Simulation summary

When Bi1 Ca2 Sb2 (Immm) is calculated with PBEsol+D3(BJ), the volume per atom is 28 Å3/atom.
When KCa2InBr6 (R3) (on the lattice of KSr2InBr6) is calculated with r2SCAN+SOC, the theoretical lowest direct bandgap is 4.094 eV.
We ran r2SCAN+SOC on Nb1 Si1 W1 (Pnma) and found that its formation energy is -0.4 eV/atom.
When A15 Mo3Ge is calculated with GGA-PBEsol, the bulk modulus B is 258 GPa.
When W3Cu2 (I4/mmm) is calculated with GGA-PBEsol, the density of states within about 0.2 eV of the Fermi energy is 0.700 states/eV per atom, the isotropic shear modulus μ (Hill approximation) is 87.42 GPa, the E_VRH is 235.0 GPa, the single-crystal elastic constant C11 is 328.0 GPa, the single-crystal elastic constant C12 is 227.1 GPa and the single-crystal elastic constant C13 is 196.5 GPa.
We ran GGA-PBEsol on C1 Ge7 (Amm2) (+0.8% biaxial strain in the (001) plane) (remark: without LO-TO splitting) and found that its highest-frequency Γ mode without LO–TO splitting is 519 cm⁻¹.
When Tl2SnPbTe3 (Cm) is calculated with TASK, the theoretical lowest direct bandgap is 1.359 eV.
We ran GGA-PBEsol on Cu3 S3 Se1 Ta1 (R3m) (remark: without LO-TO splitting) and found that its highest-frequency Γ mode without LO–TO splitting is 412 cm⁻¹.
We ran r²SCAN on InGa3AlN5 (R3m) (-1.6% biaxial strain in the (0001) plane) (remark: without LO-TO splitting) and found that its highest-frequency Γ mode without LO–TO splitting is 800 cm⁻¹.
We ran LDA on Ag1 H1 Se1 (Aem2) (+3% biaxial strain in the (100) plane) (remark: without LO-TO splitting) and found that its highest-frequency Γ mode without LO–TO splitting is 2026 cm⁻¹.
When Ba2Cu3AgO4 (C2/m) is calculated with HSE06, the volume per atom is 17 Å3/atom.
We ran GGA-PBEsol on Ga1 N2 Y1 (P-4m2) and found that its directionally averaged hole effective mass (harmonic mean) is 1.371 m₀, its isotropic shear modulus μ (Hill approximation) is 32.55 GPa, its E_VRH is 90.53 GPa, its single-crystal elastic constant C11 is 226.3 GPa and its single-crystal elastic constant C12 is 68.63 GPa.
We ran HSE06 on LaCuAlSi2 (I4mm) and found that its volume per atom is 18 Å3/atom.
We ran MS1 on ordered MgS0.2Te0.8 (R3m) and found that its directionally averaged hole effective mass (harmonic mean) is 0.563 m₀.
When YRu2P2 (I4/mmm) (on the lattice of ScRu2P2) is calculated with LDA, the theoretical band gap is 0.0 eV.
When chalcopyrite CdGeP2 (I-42d) is calculated with HISS, the theoretical band gap is 2.2 eV. Measurements on it find a band gap of 1.8 eV.
We ran PET-MAD-S 1.6 (machine-learned potential) on C2 K1 Pt1 Rb1 (P3m1) and found that its lowest optical-branch frequency at the BZ center (negative for an imaginary mode) is 43.98 cm⁻¹.
When Bi2 S2 Te1 (C2/m) is calculated with rVV10, the volume per atom is 30 Å3/atom.
When B1 Li1 (P6_3/mmc) is calculated with GGA-PBEsol, the density of states within about 0.2 eV of the Fermi energy is 0.160 states/eV per atom and the average electron speed at the Fermi level is 5.678 10⁵ m/s.
When CsMgSbBr6 (P312) (at 3 GPa) is calculated with r2SCAN+D3(BJ) (remark: without LO-TO splitting), the highest-frequency Γ mode without LO–TO splitting is 273 cm⁻¹.
When Sn2Si3 (Imm2) (on the lattice of Ge2Si3) is calculated with r2SCAN+SOC, the density of states within about 0.2 eV of the Fermi energy is 0.073 states/eV per atom.
We ran mBEEF on ordered K0.25Na0.25Li0.5BeSb0.75P0.25 (Cm) (remark: doubtful: it includes the strain energy of another functional's geometry) and found that its excess enthalpy over a mechanical mixture of C2/m KNaLi2Be4P4 and C2/m KNaLi2Be4Sb4 is 20.80 meV atom⁻¹.
We ran MACE-MPA-0 (machine-learned potential) on ZrGe (Cmcm) and found that its lowest optical-branch frequency at the BZ center (negative for an imaginary mode) is 106.9 cm⁻¹.
When In2 Te3 (R-3c) (on the lattice of Sc2Te3) is calculated with GGA-PBEsol, the density of states within about 0.2 eV of the Fermi energy is 0.076 states/eV per atom.
We ran HSE06+D3 on Cl1 I3 Ti1 (P6_3mc) (at 1.5 GPa) and found that its theoretical lowest direct bandgap is 2.621 eV.
We ran r²SCAN on C4 Cu1 Ga1 N4 (P-43m) and found that its volume per atom is 20 Å3/atom.
When H2HgF4 (C2/m) is calculated with optB88-vdW (remark: without LO-TO splitting), the highest-frequency Γ mode without LO–TO splitting is 2012 cm⁻¹.
We ran vdW-DF3-opt1 on Ag1 B1 S2 (C2/c) and found that its formation energy is -0.3 eV/atom.
When S5 V2 (P2_1/m) (-0.5% biaxial strain in the (001) plane) is calculated with HSE06+D3(BJ), the theoretical band gap is 0.4 eV.
We ran r2SCAN+SOC on S1 Sb2 Sc3 (P-3m1) and found that its density of states within about 0.2 eV of the Fermi energy is 0.333 states/eV per atom.
We ran PBE0 on zincblende MgSe (-0.75% biaxial strain in the (110) plane) and found that its theoretical lowest direct bandgap is 4.293 eV. As measured, unstrained MgSe (zincblende, F-43m) has a band gap of 4.0 eV.
When Na3LaAc2Te6 (C2/m) is calculated with r2SCAN+D3(BJ), the formation energy is -1.7 eV/atom.